First-principles data

Compound  Symmetry  Method  Result  experiment
In₂Te₂S  Imm2, No. 44  Boltzmann equation in the hybrid HSE06  share of the lattice thermal conductivity that is tunnelling between modes at 300 K by the Boltzmann equation in HSE06 1.11 %; ratio of the best direction's lattice thermal conductivity to the worst's at 300 K by the Boltzmann equation in HSE06 2.61; lattice thermal conductivity in its worst direction at 300 K by the Boltzmann equation in HSE06 2.21 W/(m K); mean width of the phonons, as a share of their frequency, at 300 K by the Boltzmann equation in HSE06 2.04 %; mean lattice thermal conductivity in HSE06 at 300 K 3.54 W/(m K)  -
CaAlO(BO₃)  Ccc2, No. 37  Boltzmann equation in the hybrid HSE06  share of the lattice thermal conductivity that is tunnelling between modes at 300 K by the Boltzmann equation in HSE06 12.77 %; ratio of the best direction's lattice thermal conductivity to the worst's at 300 K by the Boltzmann equation in HSE06 1.54; lattice thermal conductivity in HSE06 at 300 K in the worst direction 2.97 W/(m K); mean width of the phonons, as a share of their frequency, at 300 K by the Boltzmann equation in HSE06 2.11 %; mean lattice thermal conductivity at 300 K by the Boltzmann equation in HSE06 3.75 W/(m K)  -
Sr4PdO6  R-3c  Boltzmann equation in the hybrid HSE06  share of the lattice thermal conductivity that is tunnelling between modes at 300 K by the Boltzmann equation in HSE06 12.29 %; ratio of the best direction's lattice thermal conductivity to the worst's at 300 K by the Boltzmann equation in HSE06 1.25; lattice thermal conductivity in HSE06 at 300 K in the worst direction 3.14 W/(m K); mean width of the phonons, as a share of their frequency, at 300 K by the Boltzmann equation in HSE06 2.02 %; mean lattice thermal conductivity at 300 K by the Boltzmann equation in HSE06 3.40 W/(m K)  -
AgSe₆Br₂  P-1, No. 2  Boltzmann equation in the hybrid HSE06+D3  share of the lattice thermal conductivity that is tunnelling between modes at 300 K by the Boltzmann equation in HSE06 12.61 %; mean width of the phonons, as a share of their frequency, in HSE06 at 300 K 3.2 %  -
PbHf(BO₃)₂  R-3, No. 148  Boltzmann equation in the hybrid HSE06  share of the lattice thermal conductivity that is tunnelling between modes at 300 K by the Boltzmann equation in HSE06 12.99 %; ratio of the best direction's lattice thermal conductivity to the worst's at 300 K by the Boltzmann equation in HSE06 1.62; lattice thermal conductivity in its worst direction at 300 K by the Boltzmann equation in HSE06 1.53 W/(m K); mean width of the phonons, as a share of their frequency, in HSE06 at 300 K 3.4 %; mean lattice thermal conductivity in HSE06 at 300 K 2.16 W/(m K)  -
chalcopyrite MgSnP₂  -  Boltzmann equation in the hybrid HSE06  share of the lattice thermal conductivity that is tunnelling between modes at 300 K by the Boltzmann equation in HSE06 0.63 %; ratio of the best direction's lattice thermal conductivity to the worst's at 300 K by the Boltzmann equation in HSE06 1.17; lattice thermal conductivity in its worst direction at 300 K by the Boltzmann equation in HSE06 19.20 W/(m K); mean width of the phonons, as a share of their frequency, at 300 K by the Boltzmann equation in HSE06 0.72 %; mean lattice thermal conductivity in HSE06 at 300 K 20.3 W/(m K)  -
Hf₄CuN₂  Cmcm, No. 63  Boltzmann equation in the hybrid HSE06  share of the lattice thermal conductivity that is tunnelling between modes at 300 K by the Boltzmann equation in HSE06 0.73 %; mean width of the phonons, as a share of their frequency, at 300 K by the Boltzmann equation in HSE06 0.27 %  -
In₂GeTe  I-42d, No. 122  Boltzmann equation in the hybrid HSE06  share of the lattice thermal conductivity that is tunnelling between modes at 300 K by the Boltzmann equation in HSE06 1.70 %; mean width of the phonons, as a share of their frequency, at 300 K by the Boltzmann equation in HSE06 0.98 %  -
PtGeTe  P2₁3, No. 198  Boltzmann equation in the hybrid HSE06  share of the lattice thermal conductivity that is tunnelling between modes at 300 K by the Boltzmann equation in HSE06 0.40 %; ratio of the best direction's lattice thermal conductivity to the worst's at 300 K by the Boltzmann equation in HSE06 1.00; lattice thermal conductivity in its worst direction at 300 K by the Boltzmann equation in HSE06 17.99 W/(m K); mean width of the phonons, as a share of their frequency, at 300 K by the Boltzmann equation in HSE06 0.27 %; mean lattice thermal conductivity in HSE06 at 300 K 17.99 W/(m K)  -
NiO  Fm-3m  Boltzmann equation in the hybrid HSE06  share of the lattice thermal conductivity that is tunnelling between modes at 300 K by the Boltzmann equation in HSE06 0.00 %; mean width of the phonons, as a share of their frequency, at 300 K by the Boltzmann equation in HSE06 1.50 %  -
O'3-NaNiO₂  -  Boltzmann equation in the hybrid HSE06  share of the lattice thermal conductivity that is tunnelling between modes at 300 K by the Boltzmann equation in HSE06 1.20 %; mean width of the phonons, as a share of their frequency, in HSE06 at 300 K 1.7 %  -
Li₃BiS₃  R-3, No. 148  Boltzmann equation in the hybrid HSE06  share of the lattice thermal conductivity that is tunnelling between modes at 300 K by the Boltzmann equation in HSE06 17.00 %; ratio of the lattice thermal conductivity in HSE06 at 300 K in the best direction to that in the worst 1.09; lattice thermal conductivity in HSE06 at 300 K in the worst direction 1.62 W/(m K); mean width of the phonons, as a share of their frequency, in HSE06 at 300 K 4.4 %; mean lattice thermal conductivity at 300 K by the Boltzmann equation in HSE06 1.72 W/(m K)  -
Ni₃(AsO₄)₂  Cmce, No. 64  Boltzmann equation in the hybrid HSE06  share of the lattice thermal conductivity that is tunnelling between modes at 300 K by the Boltzmann equation in HSE06 3.48 %; mean width of the phonons, as a share of their frequency, at 300 K by the Boltzmann equation in HSE06 1.42 %  -
Sc2Se3  Fddd  Boltzmann equation in the hybrid HSE06  share of the lattice thermal conductivity that is tunnelling between modes at 300 K by the Boltzmann equation in HSE06 6.19 %; ratio of the lattice thermal conductivity in HSE06 at 300 K in the best direction to that in the worst 1.1; lattice thermal conductivity in HSE06 at 300 K in the worst direction 3.82 W/(m K); mean width of the phonons, as a share of their frequency, in HSE06 at 300 K 1.4 %; mean lattice thermal conductivity at 300 K by the Boltzmann equation in HSE06 4.02 W/(m K)  -
Cu2MgSiS4  I-42m  Boltzmann equation in the hybrid HSE06  share of the lattice thermal conductivity that is tunnelling between modes at 300 K by the Boltzmann equation in HSE06 3.29 %; ratio of the best direction's lattice thermal conductivity to the worst's at 300 K by the Boltzmann equation in HSE06 1.23; lattice thermal conductivity in its worst direction at 300 K by the Boltzmann equation in HSE06 4.65 W/(m K); mean width of the phonons, as a share of their frequency, at 300 K by the Boltzmann equation in HSE06 2.89 %; mean lattice thermal conductivity in HSE06 at 300 K 5.35 W/(m K)  -
ZnBe₂Te₃  Cc, No. 9  Boltzmann equation in the hybrid HSE06  share of the lattice thermal conductivity that is tunnelling between modes at 300 K by the Boltzmann equation in HSE06 0.56 %; ratio of the best direction's lattice thermal conductivity to the worst's at 300 K by the Boltzmann equation in HSE06 1.13; lattice thermal conductivity in its worst direction at 300 K by the Boltzmann equation in HSE06 16.85 W/(m K); mean width of the phonons, as a share of their frequency, at 300 K by the Boltzmann equation in HSE06 0.49 %; mean lattice thermal conductivity in HSE06 at 300 K 18.07 W/(m K)  -
chalcopyrite CdSiAs₂  I-42d, No. 122  Boltzmann equation in the hybrid HSE06  share of the lattice thermal conductivity that is tunnelling between modes at 300 K by the Boltzmann equation in HSE06 1.35 %; ratio of the lattice thermal conductivity in HSE06 at 300 K in the best direction to that in the worst 1.11; lattice thermal conductivity in HSE06 at 300 K in the worst direction 7.87 W/(m K); mean width of the phonons, as a share of their frequency, in HSE06 at 300 K 0.9 %; mean lattice thermal conductivity at 300 K by the Boltzmann equation in HSE06 8.47 W/(m K)  -
BaHgO2  R-3m  Boltzmann equation in the hybrid HSE06  share of the lattice thermal conductivity that is tunnelling between modes at 300 K by the Boltzmann equation in HSE06 1.81 %; ratio of the best direction's lattice thermal conductivity to the worst's at 300 K by the Boltzmann equation in HSE06 1.74; lattice thermal conductivity in its worst direction at 300 K by the Boltzmann equation in HSE06 5.68 W/(m K); mean width of the phonons, as a share of their frequency, at 300 K by the Boltzmann equation in HSE06 3.82 %; mean lattice thermal conductivity in HSE06 at 300 K 7.08 W/(m K)  -
Sr2CuZn2P3  P63/mmc  Boltzmann equation in the hybrid HSE06  share of the lattice thermal conductivity that is tunnelling between modes at 300 K by the Boltzmann equation in HSE06 3.58 %; ratio of the best direction's lattice thermal conductivity to the worst's at 300 K by the Boltzmann equation in HSE06 1.76; lattice thermal conductivity in its worst direction at 300 K by the Boltzmann equation in HSE06 3.69 W/(m K); mean width of the phonons, as a share of their frequency, at 300 K by the Boltzmann equation in HSE06 1.90 %; mean lattice thermal conductivity in HSE06 at 300 K 5.57 W/(m K)  -
Li₄TiO₄  Cmcm, No. 63  Boltzmann equation in the hybrid HSE06  share of the lattice thermal conductivity that is tunnelling between modes at 300 K by the Boltzmann equation in HSE06 9.00 %; ratio of the best direction's lattice thermal conductivity to the worst's at 300 K by the Boltzmann equation in HSE06 1.43; lattice thermal conductivity in HSE06 at 300 K in the worst direction 7.50 W/(m K); mean width of the phonons, as a share of their frequency, at 300 K by the Boltzmann equation in HSE06 2.40 %; mean lattice thermal conductivity at 300 K by the Boltzmann equation in HSE06 8.89 W/(m K)  -
double perovskite LiLa₂TaO₆  -  Boltzmann equation in the hybrid HSE06  share of the lattice thermal conductivity that is tunnelling between modes at 300 K by the Boltzmann equation in HSE06 29.75 %; ratio of the lattice thermal conductivity in HSE06 at 300 K in the best direction to that in the worst 1.31; lattice thermal conductivity in HSE06 at 300 K in the worst direction 1.52 W/(m K); mean width of the phonons, as a share of their frequency, in HSE06 at 300 K 6.5 %; mean lattice thermal conductivity at 300 K by the Boltzmann equation in HSE06 1.78 W/(m K)  -
BaSr₂Y₂Cu₂PtO₁₀  Cm, No. 8  Boltzmann equation in the hybrid HSE06  share of the lattice thermal conductivity that is tunnelling between modes at 300 K by the Boltzmann equation in HSE06 24.78 %; mean width of the phonons, as a share of their frequency, in HSE06 at 300 K 4.0 %  -
Mg3Hg2Se5  I-4m2  Boltzmann equation in the hybrid HSE06  share of the lattice thermal conductivity that is tunnelling between modes at 300 K by the Boltzmann equation in HSE06 6.00 %; ratio of the best direction's lattice thermal conductivity to the worst's at 300 K by the Boltzmann equation in HSE06 2.26; lattice thermal conductivity in its worst direction at 300 K by the Boltzmann equation in HSE06 1.00 W/(m K); mean width of the phonons, as a share of their frequency, at 300 K by the Boltzmann equation in HSE06 3.30 %; mean lattice thermal conductivity in HSE06 at 300 K 1.84 W/(m K)  -
orthorhombic SrHfO₃  Pnma, No. 62  Boltzmann equation in the hybrid HSE06  share of the lattice thermal conductivity that is tunnelling between modes at 300 K by the Boltzmann equation in HSE06 11.97 %; ratio of the best direction's lattice thermal conductivity to the worst's at 300 K by the Boltzmann equation in HSE06 1.04; lattice thermal conductivity in its worst direction at 300 K by the Boltzmann equation in HSE06 4.33 W/(m K); mean width of the phonons, as a share of their frequency, in HSE06 at 300 K 2.8 %; mean lattice thermal conductivity in HSE06 at 300 K 4.42 W/(m K)  thermal conductivity = 5.125 W/(m K) (polycrystal, 300 K)